CdCl2 (cadmium chloride) (space group P-4m2, #115)
functional: PET-OMAD-S+D3(BJ) (machine-learned potential)
V/N: 26.5 Å^3/atom
lab value: CdCl2 (R-3m): volume 24.94 Å³/atom (diffraction)

NaH (space group Fm-3m)
functional: r²SCAN+D3(BJ)
V/N: 13.4 Å^3/atom
lab value: volume 14.53 Å³/atom (diffraction)

HfZrO4 (space group P21/m)
functional: PBE
V/N: 11.4 Å^3/atom

rosiaite-type lead metaantimonate
functional: SevenNet-l3i5 (machine-learned potential)
V/N: 15.3 Å^3/atom
lab value: volume 14.54 Å³/atom (diffraction)

SnSb (tin antimonide) (space group P4/mmm, #123)
functional: PBE
V/N: 29.5 Å^3/atom
lab value: SnSb (Fm-3m): volume 28.79 Å³/atom (diffraction)

ordered Cd0.5Mg0.5S0.5Se0.5 (space group Pmm2, #25)
functional: PBEsol
V/N: 26.0 Å^3/atom

monoclinic Ba2BiTaO6
functional: SevenNet-l3i5 (machine-learned potential)
V/N: 16.2 Å^3/atom

ordered Cd0.2Hg0.2Zn0.6S (space group R3m, #160)
functional: PBEsol
V/N: 21.4 Å^3/atom